Computed values

Ga8P3As4Sb [Pm], neutral antisite phosphorus on the arsenic sublattice (site 3 of 4), 32 atoms per supercell | TASK | calculated maximum bandgap in the neighbourhood of the Fermi energy: 1.271 eV | calculated HOMO-LUMO gap: 1.271 eV
MoTiSTe3 [P3m1] | HSE06 (remark: doubtful) | calculated maximum bandgap in the neighbourhood of the Fermi energy: 0.444 eV | calculated HOMO-LUMO gap: 0.444 eV
In4Al3P2As5 [Cm], Si substituting for As (site 1 of 5), 1 in 15 | HSE06 | calculated maximum bandgap in the neighbourhood of the Fermi energy: 1.201 eV | calculated HOMO-LUMO gap: 0.000 eV
ZnBaO2 [Pnma], substitutional fluorine on the oxygen site (3-fold site), substituted fraction x = 1/16 | HSE06 | calculated maximum bandgap in the neighbourhood of the Fermi energy: 3.389 eV | calculated HOMO-LUMO gap: 0.000 eV
HgPdCs2Br6 [I4/mmm], substitutional chlorine on the bromine site (next to 1 Pd), substituted fraction x = 1/24 | PBE0 | calculated maximum bandgap in the neighbourhood of the Fermi energy: 3.257 eV | calculated HOMO-LUMO gap: 3.257 eV
Al7GaP4As4 [P1] | optB88-vdW | calculated maximum bandgap in the neighbourhood of the Fermi energy: 1.464 eV | calculated HOMO-LUMO gap: 1.464 eV
TiZnN2 [Pna21], substitutional indium on the titanium site, substituted fraction x = 1/8 | mBEEF | calculated maximum bandgap in the neighbourhood of the Fermi energy: 2.746 eV | calculated HOMO-LUMO gap: 0.000 eV
Al2BP2As [I-4m2] | HSE06 | calculated maximum bandgap in the neighbourhood of the Fermi energy: 1.471 eV | calculated HOMO-LUMO gap: 1.471 eV
stannite-type SnZnCu2S4, substitutional zirconium on the zinc site, substituted fraction x = 1/4 | HSE06 | calculated maximum bandgap in the neighbourhood of the Fermi energy: 0.376 eV | calculated HOMO-LUMO gap: 0.000 eV
MoLi4O5 [P-1] | r2SCAN+D3(BJ)-ATM | calculated maximum bandgap in the neighbourhood of the Fermi energy: 3.135 eV | calculated HOMO-LUMO gap: 3.135 eV
Zr6Si2O15F [P1], pair in the close arrangement | HSE06 (remark: doubtful: a hybrid seldom loses a moment, so this one has probably kept a false state from its start) | calculated maximum bandgap in the neighbourhood of the Fermi energy: 4.167 eV | calculated HOMO-LUMO gap: 1.012 eV | total magnetization of the cell: 0.000 μ_B | maximum spin magnetic moment on a single atom: 0.483 μ_B
Sr2Ag2SeTeF2 [P4mm], Y substituting for Sr (site 1 of 2), 1 in 8 | HLE17 | calculated maximum bandgap in the neighbourhood of the Fermi energy: 1.685 eV | calculated HOMO-LUMO gap: 0.000 eV
ScInW2O8 [P-3m1], Mo substituting for W, 16.7% Mo | r2SCAN | calculated maximum bandgap in the neighbourhood of the Fermi energy: 3.383 eV | calculated HOMO-LUMO gap: 3.383 eV
SnPbTe2 [R3m], neutral antisite tellurium on the tin sublattice, 28 atoms per supercell | HSE06 | calculated maximum bandgap in the neighbourhood of the Fermi energy: 0.675 eV | calculated HOMO-LUMO gap: 0.675 eV
TaLi3SSe3 [R3m], neutral sulfur vacancy, 32 atoms per supercell | r2SCAN | calculated maximum bandgap in the neighbourhood of the Fermi energy: 1.533 eV | calculated HOMO-LUMO gap: 1.533 eV
SnSr2O4 [Cmce], substitutional rubidium on the strontium site, substituted fraction x = 1/8 | TPSSh (remark: doubtful) | calculated maximum bandgap in the neighbourhood of the Fermi energy: 2.208 eV [measured: undoped SnSr2O4 (Cmce): optical gap = 4.6 eV (roughly, at an unstated temperature, by optical absorption)]